DFT results

When KRuF6 (space group R-3m) is calculated with r²SCAN+rVV10, the density is 3.69 g/cm³, the energy above competing phases is -156 meV/atom and the cohesive energy is 4.02 eV/atom.
We ran r²SCAN on SrIr2 (space group P6_3/mmc) and found that its bulk modulus is 161 GPa, its shear modulus is 62 GPa and its Young's modulus is 166 GPa. As measured, SrIr2 (cubic Laves phase C15 (MgCu2 type), Fd-3m) has a bulk modulus of 148.7 GPa.
When Y2MnCo3 (space group R-3m) is calculated with r²SCAN, the net moment is 1.07 μB/atom.
When La3Al11 (space group Immm) is calculated with GGA-PBE, the density is 4.00 g/cm³, the cohesive energy is 4.00 eV/atom and the states at Fermi level is 0.29 per eV per atom.